Simulation summary

Sr₁₆Bi₇PdPtSc₇O₄₈ in #2 by r2SCANh → volume 13 Å³ per atom
BeSiSb₂ in #122 by r2SCAN → volume 25 Å³ per atom
Al12Mo12O35N in Cm by r2SCAN+U → volume 12 Å³ per atom
lanthanum cobalt germanide LaCoGe in #198 by r2SCAN → volume 21 Å³ per atom; vs experiment: LaCoGe (P4/nmm): volume = 20.60 Å³/atom (diffraction)